Computed values

According to r2SCAN+rVV10, tetragonal Ca2SeS in P-4m2, no. 115 has a calculated E_g of 3.5 eV.

According to hybrid DFT (HSE06), Zn2TaN3 in Cmc21 has a calculated E_g of 3.5 eV. Experiment gives Zn2TaN3 (alloy, P63mc) a band gap of 2.4 eV (film, UV-Vis absorption).

According to hybrid DFT (HSE06), CuCrP2Se6 in C2/c has a calculated E_g of 1.6 eV.

At the hybrid DFT (HSE06) level, monoclinic Rb2GeSe3 in C2/m, no. 12 shows a calculated E_g of 2.5 eV.